compound; symmetry; system; theory; remark; K_0 [GPa]; measured
MoTiN₂; P6₃/mmc; -; SevenNet-l3i5 (machine-learned potential); -; 253; -
HfCoPtSi2; Cmme; -; PET-OMat-S (machine-learned potential); -; 183; -
PbSiGe₂; P4̄m2; on the lattice of SnSiGe2; PBE; -; 63; -
ordered In₀.₅Al₀.₅P₀.₅Sb₀.₅; Pmm2; -; PBEsol; -; 60; -
ordered In₀.₂₅Ga₀.₇₅As; P3m1; -; r2SCAN; -; 67; -
In3ScAl2N6; P31m; -; PET-OMat-S (machine-learned potential); -; 142; -
fcc Co; -; -; MACE-MPA-0 (machine-learned potential); -; 206; bulk modulus = 182 GPa (300 K)
ordered CsGeCl₁.₅Br₁.₅; Cm; -; PBEsol; -; 16; -
L12 Pt3Sn; Pm-3m; -; PBE; -; 195; -
SnPbNSb; P3m1; -; PET-OMat-S (machine-learned potential); -; 38; -
Cd₂MgSeTe₂; P3m1; -; PET-OMat-S (machine-learned potential); -; 37; -
CuTe; F-43m; -; PET-MAD-S 1.6 (machine-learned potential); -; 64; -
Zr4S5Se3; Cm; -; MACE-MPA-0 (machine-learned potential); -; 29; -
α-Bi₂Mg₃; -; -; PBEsol; -; 40; bulk modulus = 38.4 GPa (resonant ultrasound spectroscopy)
Ge3Sn3N8; Pm; -; MACE-MPA-0 (machine-learned potential); -; 126; -
In₃Li; Pm3̄m; -; PBEsol; -; 42; -
InScAl2O6; P21/c; -; PBE; -; 130; -
ordered In₀.₅Ga₀.₅P₀.₇₅Sb₀.₂₅; Amm2; -; PET-OMat-S (machine-learned potential); -; 56; -
AgAl₃; Pm3̄m; on the lattice of Pt3Ag; MACE-MPA-0 (machine-learned potential); -; 108; -
HfZr3O8; Immm; -; MACE-MPA-0 (machine-learned potential); -; 199; -
HfSiC2; P3m1; -; PBEsol; -; 177; -
InAl4P5; R3m; -; GFN1-xTB (tight binding); -; 69; -
RuNi₇; Fm3̄m; -; PBEsol; -; 236; -
2H-WS₂; -; -; rev-vdW-DF2; -; 60; bulk modulus = 61 GPa
SnMnCaO₄; Imma; -; rigid-ion Morse (force field); -; 116; -
YNaK₂F₆; Fm3̄m; -; PBE; -; 35; -
Ga3AlP4; P-4m2; -; GFN1-xTB (tight binding); -; 70; -
Sr2CaF6; Immm; -; SevenNet-l3i5 (machine-learned potential); -; 74; -
CdSnO3; C2/m; -; SevenNet-l3i5 (machine-learned potential); -; 98; CdSnO3 (phase not stated): bulk modulus = 185 GPa
ordered SrZr₀.₅Ti₀.₅O₃; Amm2; started as Amm2; rigid-ion Morse (force field); doubtful; 175; -
SnTe; Fm-3m; on the lattice of GeTe; r2SCAN; -; 96; unstrained SnTe (cubic, Fm-3m): bulk modulus = 43.5 GPa (300 K)
SnMgN₂; P6̄m2; -; PET-OMat-S (machine-learned potential); -; 131; -